Calculated properties

Crystal, Symmetry, Case, experiment, Functional, Volume [Å³/atom]
Nb2BiSbS4, #164, -, -, r2SCAN, 21.6
pseudobrookite-type Ti2MgO5, -, -, volume 11.37 Å³/atom (diffraction), SevenNet-l3i5 (machine-learned potential), 11.7
Mo3TaS5Se3, #156, +3% biaxial strain in the (0001) plane, -, PET-OMat-S+D3(BJ) (machine-learned potential), 19.5
Sr3SiS, #156, at 1 GPa, -, PET-OMAD-S (machine-learned potential), 31.4
ordered Ta0.5Nb0.5Sb, #44, -, -, r2SCAN, 21.3
Ga2PAs, Pmm2, -, -, LDA, 20.8
MgCaGe2Si2, #160, -4.5% uniaxial strain along [1-100], -, PBEsol, 20.6
NaAsF6, #148, -, -, PET-MAD-S 1.6 (machine-learned potential), 12.1
Nb3Ti2HfC5N, #8, -, -, PBE, 11.0
ordered ZnS0.2Te0.8, #160, -, -, PBE, 27.8
Si2CGe, #6, -, -, PET-OMat-S (machine-learned potential), 15.7
Ti2ZrHfN4, #8, +1.5% uniaxial strain along [010], -, PET-MAD-S 1.6 (machine-learned potential), 10.9
KO3Br, R3m, -, volume 16.95 Å³/atom (diffraction), PBEsol, 16.6
TaScSr2O6, #123, -, -, PW91, 13.6
ordered Ga0.5Al0.5Sb, #115, -, -, PBEsol, 29.0
AlIn2AsSb2, #156, -, -, PBE+D3(BJ), 30.5